Crystal, Symmetry, Theory, Result, experiment
NaZnAs, F-43m, HSE06, calculated least direct gap 0.77 eV, -
K2BaO2, P-3m1, HSE06, calculated least direct gap 4.17 eV, -
BaTa2O3(AsO4)2, R-3c, r2SCAN, calculated least direct gap 3.91 eV, -
ZnBeS2, Pna21, HSE06, calculated least direct gap 4.73 eV, -
Na2Sn2Se3, P-3m1, HSE06, calculated least direct gap 0.88 eV, -
AlTeI, Pmmn, HSE06, calculated least direct gap 1.24 eV, -
Sn2TeO7, P-1, HSE06, calculated least direct gap 2.48 eV, -
Rb2ThF6, P-62m, HSE06, calculated least direct gap 8.78 eV, -
CsSb4O6Cl, P6/mmm, HSE06+D3, calculated least direct gap 4.00 eV; density 4.63 g/cm³; energy above competing phases 81 meV/atom, -
La2GeI2, R-3m, HSE06, calculated least direct gap 0.76 eV, -
TlBiO2, I-4m2, HSE06, calculated least direct gap 1.12 eV, -
Li4OsO6, C2/m, HSE06, calculated least direct gap 2.21 eV, -
BaPdTeO6, P312, HSE06, calculated least direct gap 3.36 eV, -
ScInP2S6, P-3, HSE06+D3, calculated least direct gap 2.58 eV; density 3.05 g/cm³; energy above competing phases 143 meV/atom, -
K2CdI2F2, I4/mmm, HSE06, calculated least direct gap 3.74 eV, -
BaCu4S3, Cmcm, HSE06, calculated least direct gap 0.89 eV, -
Li2Ce4N4S3, R-3m, HSE06, calculated least direct gap 2.20 eV, -
strontium nitride bromide, R-3m, r2SCAN, calculated least direct gap 2.28 eV, -
magnesium selenite, R-3, HSE06, calculated least direct gap 5.90 eV, -
Ge3SiO8, P21/c, HSE06, calculated least direct gap 4.44 eV, -
CsSn2Br5, I4/mcm, r²SCAN+rVV10, calculated least direct gap 2.82 eV, "optical gap = 3.3 eV (powder, diffuse reflectance)"
RhSbF8, P-1, HSE06, calculated least direct gap 3.49 eV, -
SrAgSF, P4/nmm, HSE06, calculated least direct gap 2.32 eV, -
Na7O2Cl3, I4/mmm, HSE06, calculated least direct gap 3.58 eV, -
Be2PI, Pna21, r2SCAN, calculated least direct gap 2.58 eV, -
LiZn2InO4, I-4, HSE06, calculated least direct gap 2.70 eV, -
RhBO3, R-3c, HSE06, calculated least direct gap 3.27 eV, -
Be2Al2SnO7, R32, HSE06, calculated least direct gap 4.62 eV, -
NaGaI2, Cmcm, HSE06, calculated least direct gap 2.34 eV, -
boehmite (aluminium oxyhydroxide), Cmc21, HSE06, calculated least direct gap 7.24 eV, -
RbLaV2O7, P63/mmc, HSE06, calculated least direct gap 4.70 eV, -
enargite-type copper thiophosphate, -, HSE06, calculated least direct gap 2.37 eV, -